Calculated properties

Calculations on Pd2PtTl3 [P-3m1, #164] with r2SCAN meta-GGA yield a volume of 19.3 Å³ per atom.
With r2SCAN meta-GGA, we obtain for TaPt3 [Pmmn, #59] a volume of 15.6 Å³ per atom. In the lab, TaPt3 (Pmmn) shows a volume of 15.39 Å³/atom (diffraction).
With r²SCAN+rVV10, we obtain for Li3NbO4 [C2/m, #12] a volume of 10.6 Å³ per atom. Experiment gives Li3NbO4 (I23) a volume of 9.36 Å³/atom (diffraction).
Calculations on RePtB [P-6m2] with r2SCAN meta-GGA yield a volume of 12.1 Å³ per atom.
Calculations on K3AuSn4 [Pmmn, #59] with r2SCAN meta-GGA yield a volume of 36.3 Å³ per atom.
Calculations on Cs2NaGaP2 [Ibam, #72] with r²SCAN+rVV10 yield a volume of 28.6 Å³ per atom.
With DFT (PBE), we obtain for LiCuMgTe2 [P3m1, #156] a volume of 23.0 Å³ per atom.
Calculations on Heusler LiAg2In with r2SCAN meta-GGA yield a volume of 17.7 Å³ per atom. Experiment gives it a volume of 17.72 Å³/atom (diffraction).
With r2SCAN meta-GGA, we obtain for Rb2Sr(TeO3)2 [P-3, #147] a volume of 21.9 Å³ per atom.
With r²SCAN+rVV10, we obtain for Rb2CS3 [Fmm2, #42] a volume of 33.9 Å³ per atom.
Calculations on LaBr [P-6m2, #187] with r²SCAN+rVV10 yield a volume of 29.0 Å³ per atom.
With r2SCAN meta-GGA, we obtain for RbSrBi2O6 [P4/mmm, #123] a volume of 15.4 Å³ per atom.